Computed values

formula; space group; system; method; bulk elastic modulus [GPa]; experiment
sylvanite AgAuTe4; -; -; r²SCAN0; 32; bulk modulus 41.1 GPa (low-pressure monoclinic P2/c, single crystal, 300 K, high-pressure XRD)
andradite (Ca3Fe2Si3O12); -; -; LAK; 151; bulk modulus 158.8 GPa (andradite, 298 K)
antifluorite diberyllium boride; -; -; r²SCAN0; 151; bulk modulus 124 GPa (298 K, adiabatic)
3R-copper(I) chromite; -; -; PET-OMat, Reuss's bound at 300 K, on a structure that the potential relaxed and DFT didn't; 135; bulk modulus 156 GPa (3-layer polytype, powder, synchrotron XRD in diamond anvil cell)
zirconium disilicide (ZrSi2); No. 63; -; RPBE; 120; -
α-moly disilicide; No. 139; -; HSEsol; 239; bulk modulus 191.8 GPa (tetragonal, about 95% dense, 5.991 g/cc)
CoS2; Pa-3; -; DFT-LDA; 165; bulk modulus 94 GPa (X-ray diffraction in a diamond anvil cell)
AlB2-type chromium diboride; -; -; revTPSS; 268; bulk modulus 228 GPa
alpha-WB; I41/amd; -; PET-MAD, Reuss's bound at 300 K, on a structure that the potential relaxed and DFT didn't; 275; bulk modulus 381 GPa (powder, radial X-ray diffraction in a diamond anvil cell to 36 GPa)
bertrandite Be4Si2O7(OH)2; -; -; HSEsol, Reuss's bound, as under hydrostatic pressure; 70; bulk modulus 70 GPa (bertrandite, single crystal, isothermal, static compression)
Au; Fm-3m; on the r2SCAN structure; RPA; 170; bulk modulus 173.2 GPa (298 K, isothermal)
perovskite NaOsO3; -; -; optB88-vdW; 158; bulk modulus 152 GPa (orthorhombic perovskite, synchrotron XRD compression to 41 GPa)
hexagonal chromium(I) hydride; No. 194; -; PBE0; 96; bulk modulus 248 GPa (298 K, DAC XRD compression)
1T-titanium(IV) selenide; No. 164; -; vdW-DF3-opt2, Reuss's bound, as under hydrostatic pressure; 37; -
titanium silicocarbide (Ti3SiC2); No. 194; -; r²SCAN+rVV10; 197; bulk modulus 206 GPa (diamond-anvil cell XRD)
L12 LiAl3; -; -; HSEsol; 69; -
skutterudite cobalt triarsenide; -; -; OFR2; 130; bulk modulus 101 GPa (skutterudite)
phenacite (beryllium orthosilicate); -; -; DFT (PBEsol); 182; bulk modulus 201 GPa (high-pressure X-ray diffraction)
CeVO4; I41/amd; -; r²SCANh, Reuss's bound, as under hydrostatic pressure; 117; bulk modulus 125 GPa (zircon, powder, 300 K, high-pressure synchrotron XRD)
hematite (iron sesquioxide); -; on the r2SCAN+U structure; RPA; 208; bulk modulus 227 GPa
chalcopyrite cadmium germanium diarsenide; -; -; BEEF-vdW; 49; bulk modulus 69.7 GPa
hcp thallium metal; -; -; MS2; 38; bulk modulus 35.9 GPa (300 K)
EuIG (EuIG); -; -; DFT (r2SCAN); 152; bulk modulus 155 GPa (garnet, single crystal, 298 K, from single-crystal stiffnesses)
zinc-blende AlP; F-43m; -; OFR2; 87; bulk modulus 95 GPa